AgZn3SbO6 [R-3c]; DFT-PBEsol; theoretical band gap E<sub>g</sub> 0.46 eV
Ti<sub>2</sub>AlN [#194]; DFT-PBE; E<sub>f</sub> -1.22 eV/atom
ZnGeN<sub>2</sub> [#160]; DFT-PBE; cell volume per atom 12.0 Å3/atom; vs measured: ZnGeN2 (Pna21): volume = 11.40 Å³/atom (diffraction)
PtIn<sub>2</sub> [#140]; DFT (r2SCAN); bulk modulus 105 GPa
ordered ZnSe<sub>0.5</sub>Te<sub>0.5</sub> [#156], uniaxially strained by +3% along [0001]; DFT (LDA); lowest optical phonon frequency at Γ (imaginary shown as negative) 46.73 cm⁻¹
Pb<sub>2</sub>ZrNbO<sub>6</sub> [#225], under biaxial strain of +0.8% in the (001) plane; DFT-PBEsol; N(E) within ~0.2 eV of E<sub>F</sub> 0.378 states/eV per atom; E(ε) − E(0) 1.802 meV/atom; average in-plane stress (σ<sub>xx</sub> + σ<sub>yy</sub>)/2 (tensile > 0) 2.857 GPa
HfZr<sub>4</sub>Ti<sub>3</sub>Si<sub>8</sub> [#6]; PET-MAD-S 1.6 (machine-learned potential); E<sub>f</sub> -0.88 eV/atom
Pb<sub>6</sub>ZnTe<sub>7</sub> [#166]; DFT (r2SCAN); theoretical band gap E<sub>g</sub> 0.36 eV
Al<sub>2</sub>GaN<sub>3</sub> [#156]; DFT-PBEsol; theoretical smallest valence-to-conduction band gap at the same k-point 2.910 eV; vs measured: Al2GaN3 (alloy, P63mc): band gap = 4.87 eV (film, optical transmittance and reflectance)
HInO<sub>2</sub> [#31], under biaxial strain of -1.2% in the (001) plane; r²SCAN+D4; theoretical band gap E<sub>g</sub> 2.74 eV; vs measured: HInO2 (Pmn21): optical gap = 3.7 eV (at an unstated temperature, by diffuse reflectance, on a powder)
Ge2SbInSe5 [P3m1]; HSE06@PBE; theoretical smallest valence-to-conduction band gap at the same k-point 0.952 eV
ordered Ga<sub>0.75</sub>Al<sub>0.25</sub>N [#6]; GLLB-SC; electron effective mass m* 0.22 m₀
MnTe [P63/mmc], +2.25% shear strain between [11-20] and [0001]; DFT-PBE (remark: doubtful); N(E) within ~0.2 eV of E<sub>F</sub> 0.207 states/eV per atom
Sn<sub>4</sub>SiGe<sub>3</sub>N<sub>8</sub> [#1]; MACE-MPA-0 (machine-learned potential) (remark: without LO-TO splitting); maximum zone-center phonon frequency (no LO-TO splitting) 677 cm⁻¹
CrMn2Si6 [C222]; DFT-PBE; E<sub>f</sub> -0.29 eV/atom
K2TaSbO6 [P4/mmm], +2% uniaxial strain along [110]; DFT-PBEsol; cell volume per atom 12.8 Å3/atom
B4N3Sb [C2/m]; rVV10; E<sub>f</sub> -0.67 eV/atom
Mn<sub>6</sub>IrPd [#187], uniaxially strained by +1.6% along [0001], zero transverse strain; LDA (VWN); N(E) within ~0.2 eV of E<sub>F</sub> 0.797 states/eV per atom
ScHO2 [Cmc21], at 4 GPa; r²SCAN+D3(BJ); cell volume per atom 10.0 Å3/atom
Ni<sub>2</sub>AuSn [#123]; DFT (r2SCAN); cell volume per atom 14.5 Å3/atom
Rb<sub>2</sub>PdTe<sub>2</sub> [#71], under biaxial strain of +3% in the (001) plane; DFT (LDA); a-axis lattice constant 4.084 angstrom; cell length b 8.069 angstrom; cell length c 10.24 angstrom; D<sub>calc</sub> 5.244 g/cm³; average nearest-neighbor distance 3.008 angstrom; smallest first-neighbour distance of palladium 2.640 angstrom
ZrPI, sheet, +1% biaxial strain in its plane; PET-MAD-S 1.6 (machine-learned potential); lowest optical phonon frequency at Γ (imaginary shown as negative) 81.46 cm⁻¹
CdCoO<sub>2</sub> [#160]; DFT (LDA) (remark: not the ground state; doubtful); N(E) within ~0.2 eV of E<sub>F</sub> 0.848 states/eV per atom; spin polarization P close to the Fermi level -76.99 %
Al<sub>3</sub>B<sub>5</sub>N<sub>8</sub> [#25], 6 GPa; rev-vdW-DF2; distance from N to its farthest first-shell neighbor 1.706 angstrom; (V − V<sub>0</sub>)/V<sub>0</sub> -10.73 %